We ran DFT (r2SCAN) on monoclinic CaO6V2 (C2/m) and found that its ρ_calc is 3.27 g/cm3, its energy relative to competing phases is 20 meV per atom and its atomisation energy per atom is 5.96 eV per atom.
When the (0001) facet of trigonal AgPt2 (P-3m1) is calculated with r2SCAN+rVV10, the γ_surf is 1.59 J/m².
We ran Boltzmann equation in PET-MAD, on a structure that the potential relaxed and DFT didn't on zinc-blende BN (temperature: 300) and found that its isotropic average of the lattice thermal conductivity κl at 300 K from MLP-based BTE calculations is 845.27 W/mK, its κL along the highest-κL direction (BTE, MLIP, 300 K) is 845.27 W/mK, its min. principal κL (300 K, BTE, MLIP) is 845.27 W/mK, its κL,max/κL,min at 300 K (MLIP, BTE) is 1.00, its κL,avg (300 K, isotopically pure, BTE, MLIP) is 1683.89 W/mK and its phonon ⟨Γ/ω⟩ at 300 K (MLIP, BTE) is 0.04 %. In experiments on it, the thermal conductivity is 6 W/(cm K) (cubic, 300 K).
When ZnS (P63mc) is calculated with HSE06, without spin-orbit coupling, the theoretical photodiode Eg is 3.29 eV.
When rhombohedral As6CrSi12 (R-3) is calculated with DFT (r2SCAN), the shear modulus is 25 GPa and the modulus of elasticity in tension is 65 GPa.
When trigonal AgKO4Y2 (P-3m1) is calculated with DD-r2SCANH with spin-orbit coupling, the energy by which the lowest direct gap exceeds the band gap with the DD-r2SCANH functional is 0.30 eV.
We ran r2SCAN+rVV10 on orthorhombic FNdO (Pnma) and found that its bulk modulus B is 135 GPa.
We ran r2SCAN+rVV10 on monoclinic HfS3 (P2_1/m) and found that its cell volume per atom is 20.4 Å³/atom.
When NdDy9Bi2Pt2Sn7Si3O42 (P-3m1) is calculated with a learned potential, on a structure that the potential relaxed and DFT didn't, the volume of the MLFF-optimized structure without DFT optimization is 12.01 Å³/atom, the ΔEf with both energy and relaxation from an ML potential instead of DFT is -2.711 eV per atom and the ΔE_MLIP vs. competing phases (MLIP-relaxed, not DFT-relaxed) is 68 meV per atom.
We ran r2SCANh, of the electrons alone, at long wavelengths on orthorhombic Au4BeCd2Cs4MgTe8 (C222) and found that its refraction index is 2.296 and its n_max − n_min is 0.340.
We ran DFT (r2SCAN) on monoclinic AlCa2O6Sb (P2_1/c) and found that its net spin moment is 0.00 μ_B/atom.
When spinel CoRh2S4 is calculated with r2SCAN+rVV10, the formation enthalpy is -0.61 eV per atom.
We ran Boltzmann equation in r2SCAN on tetragonal AlO4Ta (I4_1md) (temperature: 300) and found that its average lattice thermal conductivity at 300 K (r2SCAN) is 10.9 W/mK, its worst-direction phonon thermal conductivity kph at 300 K (Boltzmann transport, r2SCAN) is 10.62 W/mK, its max/min LTC anisotropy at 300 K (DFT-r2SCAN + BTE) is 1.04, its average phonon broadening relative to mode frequency at 300 K from the BTE with the r2SCAN functional is 1.88 % and its proportion of κL due to wave-like phonon tunnelling at 300 K (Boltzmann equation, r2SCAN) is 4.37 %. Experimentally, AlO4Ta (C2/m) has a thermal conductivity of 3.9 W/(m K) (polycrystal, 94.5% dense, 298 K, laser flash with DSC heat capacity).
We ran AMSET without the carriers' screening of phonons (r2SCAN's bands fitted to HSE06's, with spin-orbit coupling) on rhombohedral CdGe7Te8 (R3m) (temperature: 600, bands: hse06, carriers: holes, doping: 19) and found that its ratio of POP to total scattering rate for holes in the pristine crystal at T = 600 K is 68 %, its polar optical phonon scattering rate of holes in the pure crystal at 600 K is 46.7 per ps and its AMSET-predicted Seebeck coefficient α at nh = 10¹⁹ cm⁻³ and T = 600 K is 349 μV/K.
When monoclinic AlGe5Li (C2) is calculated with r2SCAN+rVV10, the formation enthalpy is -0.05 eV per atom.
When tetragonal BePtS2 (P4_2/mmc) is calculated with DFT (r2SCAN), the cell volume per atom is 16.6 Å³/atom.
We ran r2SCAN+rVV10, from the Fermi surface on cubic BaCsSr2 (Fm-3m) and found that its ⟨ωp⟩ is 1.60 eV.
When KC8 (Fddd) is calculated with DFT (r2SCAN), the formation enthalpy is -0.05 eV per atom. Experiment gives it a formation enthalpy of -7.8 kcal/mol, or -0.0376 eV/atom (298 K).
We ran r2SCAN+D4 on Ac2HPO2 (Imm2) and found that its theoretical energy gap is 1.41 eV.
When cubic CCl3La3 (I4_132) is calculated with DFT (r2SCAN), the ρλ is 64.1 10⁻¹⁶ Ω m², the best-axis ρλ product is 64.1 10⁻¹⁶ Ω m², the ρ0λ along the worst transport axis is 64.1 10⁻¹⁶ Ω m² and the spin polarization of the current (negative for minority spin) is 0.00 %.
We ran PBE0 on cubic F6HfZn (Fm-3m) and found that its theoretical energy gap is 9.42 eV.
When Li2CaGe2Te4 (R-3m) is calculated with r2SCAN+rVV10, the cell volume per atom is 26.6 Å³/atom.
We ran DFT (r2SCAN) on orthorhombic B4Ti2W (Imm2) and found that its cell volume per atom is 9.5 Å³/atom.
When cubic Al2FeMn (Fm-3m) (spin-restricted) is calculated with DFT (r2SCAN), the formation enthalpy is 0.07 eV per atom.
We ran an optimally tuned hybrid with spin-orbit coupling on tetragonal Al8BeO16Zn3 (P-4m2) and found that its theoretical energy gap is 8.06 eV.
When monoclinic AgSiTe3Zn (P2_1/c) is calculated with DFT (r2SCAN), the bulk modulus B is 26 GPa.
When the (11-20) surface of MgCdInAsSe2 (P63mc) is calculated with DFT (r2SCAN), the ionization energy is 5.71 eV.
When the (110) surface of Hf2IrAl3 (Ama2) is calculated with DFT (r2SCAN), the WF is 3.89 eV.
We ran DFT (r2SCAN) on orthorhombic AgAl4Ba4O15Y3 (Cmc2_1) and found that its cell volume per atom is 13.9 Å³/atom.
We ran an independent-particle absorption spectrum (r2SCAN+U, shifted to HSE06's gap) on rhombohedral Fe2MnO6Ti (R3) (gap: HSE06, wavelength: 589, thickness: 30) and found that its theoretical absorption onset relative to the band gap is 0.06 eV, its real part of the complex refractive index at 589 nm is 3.03 and its birefringence at a wavelength of 589 nm is 0.133.
When tetragonal Fe2GeS4 (I-4) is calculated with hybrid DFT (HSE06), the theoretical min. direct gap is 2.45 eV. As measured, Fe2GeS4 (Pnma) has a band gap of 1.36 eV (direct).
We ran DFT (r2SCAN) on orthorhombic CdOZr3 (Cmcm) and found that its formation enthalpy is -1.23 eV per atom.